Computed values

ZnSc₈Ti₉N₁₈ (space group P4/mmm) | r²SCAN | shear modulus μ: 186 GPa | E-modulus: 447 GPa
galena (PbS) | HSEsol | V/N: 25.6 Å^3/atom; vs experiment: volume 25.86 Å³/atom (120 K, diffraction)